crystal	space group	system	method	remark	result	measured
manganese phosphorus trisulfide	C2/m	r2SCAN+rVV10 optimized structure	G0W0@HSE06	-	theoretical energy band gap 3.69 eV	optical gap 3.0 eV (monoclinic)
Cs2W3O9(TeO3)	P63	-	HSE06+D3	-	stiffness matrix element C33 54.4 GPa; stiffness matrix element C44 23.5 GPa; stiffness matrix element C66 49.9 GPa	-
Mn2Al3Si3O11(OH)3	P21/m	-	AM05	-	isotropic modulus of rigidity 75.6 GPa; polycrystalline elastic modulus E 190 GPa; isotropic transverse contraction ratio 0.260; stiffness matrix element C11 208 GPa; stiffness matrix element C12 87.2 GPa; stiffness matrix element C13 77.8 GPa	-
2H-molybdenum diselenide	P63/mmc	-	HSE06+D3	-	total (electronic + ionic) dielectric constant 13.7	static permittivity 17.8 (2H, in the basal plane, infrared reflectivity)
Tl4CdI6	P4/mnc	-	r2SCAN-L	-	theoretical Eg (direct) 2.47 eV	band gap 2.8 eV
Li2SO4·H2O	P21	-	BLYP	-	volume 11.1 Å3/atom	volume 10.33 Å³/atom (diffraction)
Ag2In2GeSe6	Cc	-	optB86b-vdW	-	theoretical Eg (direct) 0.29 eV	optical gap 1.59 eV (single crystal, 200 K)
RbPSe6	Pca21	-	MS2	-	formation enthalpy -0.38 eV per atom	-
spinel CdCr2S4	Fd-3m	-	PBEsol+U	of the electrons alone, at long wavelengths, on the crystal relaxed again in that, with a U of 2.8 eV on Cr	n 3.06; birefringence 0.000	refractive index 2.84 (polycrystal, at 10000 nm, hot-pressed)
jeppeite (potassium hexatitanate)	C2/m	-	r2SCAN	-	formation enthalpy -3.20 eV per atom	-
lanthanum oxytelluride	I4/mmm	-	optB86b-vdW	-	lattice parameter a 4.113 angstrom; cell length c 12.996 angstrom	a = 4.113, c = 13.08 Å (diffraction)
α-lithium iodate	-	-	r2SCAN	-	lattice parameter a 5.476 angstrom; cell length c 5.144 angstrom	a = 5.481 Å
Na2In2GeSe6	Cc	-	BLYP	-	lattice parameter a 13.208 angstrom; unit cell dimension b 8.548 angstrom; cell length c 13.460 angstrom; ∠(a, c) 108.67 deg	-
zinc-blende GaAs	F-43m	-	r2SCAN+D3	-	theoretical energy band gap 1.08 eV	band gap 1.42 eV (zincblende, 300 K, spectroscopic ellipsometry)
elpasolite cesium sodium iron chloride	-	-	HSE06	-	theoretical Eg (direct) 3.15 eV	band gap 2.48 eV (cubic ordered double perovskite, single crystal, 90 K, optical absorption)
TiRh	P4/mmm	-	vdW-DF2	-	lattice parameter a 3.031 angstrom; cell length c 3.471 angstrom	a = 4.173 Å (CuAu type)
rock-salt NaBr	Fm-3m	-	revPBE+D3	-	theoretical energy band gap 4.53 eV	band gap 7.5 eV (NaCl structure, approximate value)
Ce3Al	P63/mmc	-	MS2	-	longitudinal sound speed 3.21 km s⁻¹; transverse sound speed cT 1.84 km s⁻¹; T_Debye 203 K	-
sodium indate	R-3m	with r2SCAN cell and atomic positions	G0W0@r2SCAN, plus r2SCAN's shift by spin-orbit coupling	-	theoretical energy band gap 4.23 eV	optical gap 3.85 eV (from a Tauc plot, at an unstated temperature, by diffuse reflectance, on a powder)
barium copper sulfur fluoride	P4/nmm	-	vdW-DF2	-	theoretical energy band gap 1.40 eV	band gap 3.2 eV (P4/nmm, 298 K, bulk, undoped)
rhombohedral germanium monotelluride	-	-	vdW-DF2	-	volume 33.8 Å3/atom	GeTe (Fm-3m): volume 27.27 Å³/atom (diffraction)
orthorhombic strontium hafnate	Pnma	with r2SCAN cell and atomic positions	r2SCAN0	-	theoretical energy band gap 7.01 eV	SrHfO3 (Pnma): band gap 6.1 eV (film, spectroscopic ellipsometry)
Si2ON2	Cmc21	-	rVV10	-	isotropic modulus of rigidity 93.0 GPa; polycrystalline elastic modulus E 221 GPa; isotropic transverse contraction ratio 0.191; stiffness matrix element C11 282 GPa; stiffness matrix element C12 64.9 GPa; stiffness matrix element C13 43.3 GPa	shear modulus 90.6 GPa (polycrystal, 100% dense, ultrasonic pulse-echo overlap and resonance), Young's modulus 216.5 GPa (polycrystal, 100% dense, ultrasonic pulse-echo overlap and resonance), Poisson's ratio 0.2 (ceramic, hot pressed with 5 wt% MgO, 99% dense)
Ag8GeS6	Pna21	-	PBE+D3	-	volume 19.4 Å3/atom	volume 19.99 Å³/atom (diffraction)